Simulation summary

Calculations on zinc tin diphosphide (space group Pmn2₁) with DFT (LDA) yield a ΔE vs. I4̄2d order of 51.06 meV atom⁻¹. With DFT (PBE), we obtain for Na5Ni9As7 (space group P-6) a V/N of 15.3 Å³ per atom. Calculations on rock-salt zirconium monosulfide with DFT (PBE) (remark: without LO-TO splitting) yield a top zone-centre optical mode of 237 cm^-1. With PBE+D3(BJ), we obtain for aluminium trichloride (space group C2/m) (under biaxial strain of +1.5% in the (001) plane) a strain energy of 2.871 meV atom⁻¹ and an average in-plane stress (σxx + σyy)/2 (tensile > 0) of 1.339 GPa. With DFT (PBEsol), we obtain for ZrTi₂VSi₄ (space group Pmmm) a near-Fermi-level density of states (DOS, window half-width ≈ 0.2 eV) of 0.581 states/eV per atom. With rev-vdW-DF2, we obtain for Mo₃VSe₄Te₄ (space group Cm) (-0.5% strain applied along the [100] axis) a V/N of 22.6 Å³ per atom. With DFT (PBE), we obtain for zinc-blende carborundum (strained +3% in shear between [001] and [110]) (remark: without LO-TO splitting) a top zone-centre optical mode of 793 cm^-1. Measurements on unstrained SiC (3C (zinc blende), F-43m) find a highest zone-centre phonon of 797.5 cm⁻¹ (292 K, FTIR reflectance). With PBE+D3(BJ), we obtain for MgPbO2 (space group P4mm) (on the lattice of MgSnO2) a me* of 0.55 m0. Calculations on chalcopyrite-type zinc germanium diphosphide with HSEsol yield a calculated VBM–CBM gap of 1.89 eV. When it is measured, the band gap is 2.2 eV (chalcopyrite, 0 K, direct). Calculations on InY₂AlN₄ (space group P4̄m2) with MACE-MPA-0 (machine-learned potential) yield a bulk modulus K of 127 GPa. Calculations on AuScZn2 (space group Fm-3m) with PBEsol+SOC yield a near-Fermi-level density of states (DOS, window half-width ≈ 0.2 eV) of 0.324 states/eV per atom and an average vF of 6.165 10⁵ m/s. Calculations on Co₃NiSi₄ (space group R3) (cell parameters taken from Co₃PtSi₄) with DFT (PBE) yield a near-Fermi-level density of states (DOS, window half-width ≈ 0.2 eV) of 0.422 states/eV per atom. With GLLB-SC, we obtain for B₄P₂AsSb (space group Pmm2) a harmonic mean of the directional hole effective masses of 0.270 m0. With EAM (force field), we obtain for FeCoPtNi (space group Pmmm) a V/N of 11.7 Å³ per atom. With DFT (LDA), we obtain for an atomically thin sheet of SnGeBi₄Se₈ (remark: doubtful) a vacuum work function of 5.76 eV. Calculations on 1T-hafnium(IV) sulfide (space group P3̄m1) with GW (G₀W₀@LDA) yield a calculated minimum direct energy gap of 2.878 eV. With DFT (PBE), we obtain for WRu₃O₈ (space group R3̄) (remark: doubtful: it includes the strain energy of another functional's geometry) an enthalpy of formation of -1.16 eV/atom. Calculations on Cs₃NbO₈ (space group I4̄2m) with DFT (PBE) yield a density ρ of 4.266 g/cc, a mean NN distance of 1.932 Å, a lattice parameter a of 7.516 Å, a unit-cell edge length c of 8.538 Å and a mean first-shell distance ⟨R⟩ for the Cs site of 3.279 Å. Experimentally, it has a = 7.395 Å (powder X-ray diffraction). With B3LYP, we obtain for Na₂NiO₂ (space group Immm) (+3% [100] uniaxial strain, lateral dimensions fixed) a calculated VBM–CBM gap of 3.62 eV. Calculations on barium digermanate (space group P1̄) with rigid-ion Morse (force field) yield a V/N of 12.5 Å³ per atom. Calculations on Y₂TaNbO₈ (space group C2) (+1.5% [001] uniaxial strain, lateral dimensions fixed) with DFT (PBEsol) yield a wavenumber of the lowest-lying optical phonon at the Brillouin zone centre (negative if imaginary) of 120.2 cm^-1. Calculations on Sn3Si (space group P3m1) with PBE+D3 yield a near-Fermi-level density of states (DOS, window half-width ≈ 0.2 eV) of 0.084 states/eV per atom. With DFT (PBEsol), we obtain for Ge₅C₃ (space group P3m1) an enthalpy of formation of 1.08 eV/atom. With DFT (PBEsol), we obtain for NaAuBr₂ (space group R3̄m) (at 1 gigapascals) (remark: doubtful) a harmonic mean of the directional hole effective masses of 0.876 m0.